First-principles data

D022 Mn3Ga [I4/mmm], +1% uniaxial strain along [100] | PBE | N(E) within ~0.2 eV of EF 0.721 states/eV per atom | average Fermi velocity 3.133 10⁵ m/s | spin polarisation in the vicinity of the Fermi level -51.93 % | maximum atom-resolved spin moment 3.171 μB [experiment: unstrained Mn3Ga (I4/mmm): ordered moment 3 μB (powder, for Mn, neutron diffraction)]
TiNbCN [P4/mmm, no. 123] | MS2 | N(E) within ~0.2 eV of EF 0.365 states/eV per atom | average Fermi velocity 7.588 10⁵ m/s